Computed values

We ran PBEsol on IrPdHf2 in Fm-3m, no. 225 and found that its atomic volume is 17 Å³ per atom.

When Y2AgGe in Amm2, no. 38 is calculated with SCAN, the atomic volume is 24 Å³ per atom.

We ran PBEsol on MgPb2SnTe4 in C2/m, no. 12 and found that its calculated E_gap is 0.4 eV.

We ran SevenNet-l3i5 (machine-learned potential) on TiIr7 in Fm-3m (remark: without LO-TO splitting) and found that its maximum zone-center phonon frequency (no LO-TO splitting) is 191 cm⁻¹.

When Cs2Mg2Si2O7 in P-31m is calculated with r2SCAN, the D_calc is 4.770 g/cm³, the mean nearest-neighbour distance is 1.941 angstrom, the a is 5.348 angstrom, the c is 6.783 angstrom and the avg. NN distance at the Cs site (20 neighbors) is 3.212 angstrom.

When Ti2Ru3Sb2 in R3m, no. 160 is calculated with r2SCAN+SOC, the conduction-band effective mass is 0.69 m0.

We ran PBEsol on Sn2Ge5Si in P3m1, no. 156 (remark: without LO-TO splitting) and found that its maximum zone-center phonon frequency (no LO-TO splitting) is 367 cm⁻¹.

When Pd2InAl in P4/mmm is calculated with HSE06, the DOS within ~0.2 eV of E_F is 0.275 states/eV per atom, the average electron speed at the Fermi level is 9.882 10⁵ m/s, the polycrystalline shear modulus in the Voigt-Reuss-Hill approximation is 48.31 GPa, the Hill Young's modulus E_H is 130.1 GPa, the elastic constant C11 is 188.9 GPa and the elastic constant C12 is 121.5 GPa.

When CuNbO3 in C2/m (-1.5% biaxial strain in the (100) plane) is calculated with r2SCAN, the atomic volume is 13 Å³ per atom. When unstrained CuNbO3 (C2/m) is measured, the volume is 13.54 Å³/atom (diffraction).

We ran HSE06 on NbTaAl in Imma (on the lattice of NbWAl) and found that its calculated E_gap is 0.0 eV.

We ran evGW0@PBEsol on ScCd3AlO6 in R3m, no. 160 (constrained to the ScZn3AlO6 lattice) and found that its calculated E_gap is 2.5 eV.

We ran MACE-MPA-0 (machine-learned potential) on Ti4TaMo3Al2 in P4mm, no. 99 and found that its polycrystalline shear modulus in the Voigt-Reuss-Hill approximation is 51.50 GPa, its Hill Young's modulus E_H is 138.1 GPa, its elastic constant C11 is 242.9 GPa, its elastic constant C12 is 117.3 GPa, its elastic constant C13 is 98.69 GPa and its elastic constant C33 is 200.5 GPa.

We ran PBEsol on Na2TiTeO6 in R-3, no. 148 and found that its hole effective mass (harmonic mean over directions) is 2.387 m0, its polycrystalline shear modulus in the Voigt-Reuss-Hill approximation is 79.01 GPa, its Hill Young's modulus E_H is 201.8 GPa, its elastic constant C11 is 288.3 GPa and its elastic constant C12 is 89.30 GPa.

When PoTeSe4 in C2, no. 5 is calculated with HSE06+D3(BJ), the conduction-band effective mass is 0.12 m0.

When ilmenite-type MgGeO3 is calculated with PBEsol, the formation energy per atom is -2.2 eV per atom. Measurements on MgGeO3 (phase not stated) find a formation enthalpy of -1208.3 kJ/mol (298 K).

We ran PBEsol+D3 on CsBa2TlI6 in R3, no. 146 (remark: doubtful: it includes the strain energy of another functional's geometry) and found that its formation energy per atom is -1.9 eV per atom.